At the vdW-DF2 level, silicon on the aluminum site (3-fold site) in PdAl3 (P21/m) (substituted fraction x = 1/36) (remark: doubtful: it includes the strain energy of another functional's geometry) shows a substitutional energy of 1.51 eV.
At the r2SCAN+rVV10 level, Mo2CrMn3 (R-3m) shows an average DOS within approximately ±0.4 eV of the Fermi level of 1.235 states/eV per atom.
According to DFT-r2SCAN, CeAu2Ge2 (Fmmm) has an average DOS within approximately ±0.4 eV of the Fermi level of 0.787 states/eV per atom, an electron spin polarization in an energy window around E_F of 63.85 % and a largest single-site spin moment (m_max) of 1.052 μB. As measured, CeAu2Ge2 (ThCr2Si2-type tetragonal, I4/mmm) has an ordered moment of 1.88 μB (powder, for Ce, 1.5 K, neutron diffraction).
According to WC, a neutral zinc-on-tellurium antisite defect (next to 3 Cd and 1 Zn) in MgCd3ZnTe5 (Cm) (30-atom supercell, elemental reference states) (remark: doubtful: it includes the strain energy of another functional's geometry) has a formation energy E_f of 3.13 eV.
According to r2SCAN+rVV10, the (001) face of Rh2Ni3 (Immm) (film thickness 19.2 Å) has a magnetic moment per atom of 0.94 μ_B/atom.
At the LAK level, platinum on the copper site (9-fold site) in Zr3Cu4Ge2 (P31m) (substituted fraction x = 1/12) (remark: doubtful: it includes the strain energy of another functional's geometry) shows a substitutional energy of -1.42 eV.
At the DFT-PBEsol level, a neutral carbon interstitial defect in BaGa (I4/mmm) (64-site supercell, μ_Ba at the Ba-rich limit) shows a formation energy E_f of 1.51 eV.
At the DFT-HSE06 level, a neutral carbon monovacancy in Ta3GaC2 (P63/mmc) (48-atom supercell, elemental reference states) (remark: doubtful: it includes the strain energy of another functional's geometry) shows a formation energy E_f of 1.98 eV.
According to DFT-HSE06, the (001) face of MgB2C2 (Pnnm) (film thickness 5.5 Å) has an electron affinity χ of 3.51 eV.
At the BEEF-vdW level, germanium on the silicon site (next to 6 Fe, 1 Ir and 6 Si) in Fe3IrSi4 (R3) (substituted fraction x = 1/16) shows an average DOS within approximately ±0.4 eV of the Fermi level of 0.694 states/eV per atom, an electron spin polarization in an energy window around E_F of -29.08 %, a total magnetic moment per cell of 11.41 μB and a largest single-site spin moment (m_max) of 1.077 μB.
At the DFT-r2SCAN level, a slab cut parallel to the (10-10) plane of RuCoCu (≈9 Å thick, Cu → Pt substitution at the outermost Cu sites) shows a magnetic moment per atom of 0.83 μ_B/atom.
At the DFT-HSE06 level, a neutral boron interstitial defect in NiSb2 (Pa-3) (24 atoms/cell) shows an average DOS within approximately ±0.4 eV of the Fermi level of 0.289 states/eV per atom.